{"formula": "Ga4Y4O11", "sg": "No. 1", "xc": "DD-r2SCANH with spin-orbit coupling", "computed band gap [eV]": 3.47}
{"formula": "AgCuCdSiTe4", "sg": "I-4", "xc": "HSE06 hybrid DFT", "formation energy from the elements [eV atom⁻¹]": -0.29}
{"formula": "MoInO3", "sg": "No. 2", "case": "temperature: 300", "xc": "r2SCAN meta-GGA", "4-phonon to total scattering rate ratio for heat-carrying modes (phonon BTE, r2SCAN, 300 K) [%]": 9.5, "Λ at κ_cum/κL = 0.5 (r2SCAN phonon BTE, 300 K) [nm]": 28.0}
{"formula": "MgCu2GeTe3S", "sg": "No. 8", "xc": "r2SCAN+rVV10", "density [g cm⁻³]": 5.20, "energy relative to competing phases [meV atom⁻¹]": 118, "cohesion energy [eV atom⁻¹]": 3.47}
{"formula": "Ga3In2Y3O12", "sg": "No. 230", "xc": "r2SCANh", "formation energy from the elements [eV atom⁻¹]": -2.77}
{"formula": "defect chalcopyrite manganese thiogallate", "case": "bands: r2scan, kelvin: 600", "xc": "r2SCAN+DMFT on the frontier bands at 600 K, paramagnetic", "computed electronic gap of the paramagnetic phase from dynamical mean-field theory applied to the frontier bands [eV]": 2.9, "long-lived local moment along one axis from paramagnetic DMFT on the frontier bands [μ_B]": 5, "measured": "MnGa2S4 (I-4): band gap 3.75 eV (single crystal, along c, spectroscopic ellipsometry)"}
{"formula": "Tc2ZrPa", "sg": "No. 11", "xc": "r2SCAN meta-GGA", "intermediate-to-maximum principal plasma frequency ratio": 0.89, "flat-surface solar absorptance [%]": 37, "daylight transmittance at a film thickness of 200 nm [%]": 0.00, "plasmonic figure of merit −ε′/ε″ at 555 nm": 0.00, "reflectance at 555 nm [%]": 62, "difference in reflectivity between polarization directions at a wavelength of 555 nm [points]": 6}
{"formula": "Zr5Te6", "sg": "No. 164", "xc": "Meep, on r2SCAN", "extinction ratio of the wire-grid polariser at a wavelength of 365 nm [dB]": 18.4, "wire-grid polarizer transmittance at 365 nm [%]": 68}